Calculated properties

compound  symmetry  case  measured  method  remark  result
ruthenium  P63/mmc, hexagonal  decohesion at a (0001) layer of interstitial hydrogen atoms, H sheet density 31.58 nm⁻² (2 per primitive in-plane cell), no net charge, cleaved between atomic layers 2.13 Å apart, then relaxed with H on the surface  -  r2SCAN  -  WF (of the face with H) 5.02 eV
Rh(111) with Ge in a quarter of its top layer  -  -  -  PBEsol  the added element's arrangement is assumed  WF 5.02 eV
titanium disilicide  Fddd, orthorhombic  (110) slab, outer planes as cut: Si2/Ti2/Si2/Si2 at depths of 0.0/0.7/1.4/2.1 Å, axes: 4.8 × 8.3 × 8.5 Å  TiSi2 (Fddd): work function 3.95 eV  rev-vdW-DF2  not checked against measurements  WF 4.35 eV
iridium monosilicide  Pnma, orthorhombic  (101) slab, outer planes as cut: Ir2/Ir2/Si/Si at depths of 0.0/1.7/1.9/2.5 Å, axes: 5.6 × 3.3 × 6.3 Å  IrSi (Pnma): work function 5.08 eV (photoemission in UHV)  rev-vdW-DF2  not checked against measurements  WF 5.10 eV
cobalt disilicide  -  (553) slab, CaF2 type, unreconstructed, vicinal of (111), intact Si-Co-Si terrace layer, 3rd lowest-energy edge (PBEsol, midpoint μ), min. CN = 4 at Co, ΔN_Si = −1 per period vs. bulk + terraces  -  r²SCAN+rVV10 on rescaled PBEsol geometries  not checked against measurements; run without spin, though a magnetic state lies lower  WF 4.89 eV
Ir  Fm-3m  (3 -1 1) surface, unreconstructed, vicinal to (100)  -  LDA on rescaled PBEsol geometries  not checked against measurements  WF 5.70 eV
diplatinum silicide  I4/mmm, tetragonal  (213) slab, outer planes as cut: Si/Pt/Pt/Si at depths of 0.0/0.3/1.0/1.3 Å, axes: 4.0 × 4.0 × 6.0 Å  Pt2Si (I4/mmm): work function 5.6 eV  rev-vdW-DF2  not checked against measurements  WF 5.21 eV
aluminum  Fm-3m, cubic  (311) slab, slab t = 15.6 Å, (1×1) relaxed, layer spacing at cut d = 1.20 Å  Al (Fm-3m): work function 4.25 eV  r2SCAN  -  WF 4.25 eV
molybdenum  Im-3m, cubic  (111) slab, slab t = 15.5 Å, (1×1) relaxed, layer spacing at cut d = 0.91 Å  work function 4.3 eV (single crystal, (111) face, thermionic emission)  r2SCAN  -  WF 4.03 eV
hafnium monosilicide  Pnma, orthorhombic  (100) slab, outer planes as cut: Hf/Hf/Si/Si at depths of 0.0/1.0/1.9/2.5 Å, axes: 6.9 × 3.8 × 5.2 Å  -  r²SCAN+rVV10//rev-vdW-DF2  not checked against measurements  WF 3.84 eV
Ta(110) with Cr in a quarter of its top layer  -  -  -  RPBE  the added element's arrangement is assumed  WF 4.42 eV
copper  Fm-3m, cubic  decohesion at a (111) layer of gallium atoms substituting for copper, Ga at the cleaved surface after relaxation, Ga areal density 4.52 nm⁻², i.e. 1 per 4 in-plane primitive cells, uncharged cell, interlayer spacing 2.06 Å at the cut  -  r2SCAN  -  WF (of the face with Ga) 4.83 eV
NiSi2  Fm-3m  (221) surface, outer planes as cut: Si2/Ni/Si2/Ni at depths of 0.0/0.5/0.9/1.4 Å  NiSi2 (Fm-3m): work function 5.03 eV  rev-vdW-DF2  not checked against measurements  WF 5.01 eV
nickel monoaluminide  Pm-3m, cubic  (201) slab, Al-terminated (100) vicinal, no reconstruction, 2nd-lowest-energy step termination at mid-range μ in PBEsol, lowest CN = 6 (Al), Al step excess of +0.5 atoms per period over bulk and terrace contributions  NiAl (Pm-3m): work function 4.8 eV (single crystal, (110) face)  RPBE on rescaled PBEsol geometries  not checked against measurements  WF 4.33 eV
PtSi  Pnma  (001) surface, outer planes as cut: Si/Si/Pt/Pt at depths of 0.0/1.0/1.7/2.3 Å, axes: 5.7 × 3.6 × 6.0 Å  PtSi (Pnma): work function 4.97 eV  rev-vdW-DF2  not checked against measurements  WF 5.00 eV
palladium silicide  P-62m, hexagonal  (20-21) slab, outer planes as cut: Pd/Pd/Si/Pd at depths of 0.0/0.6/0.7/1.0 Å  Pd2Si (P-62m): work function 5.1 eV  RPBE//rev-vdW-DF2  not checked against measurements  WF 4.55 eV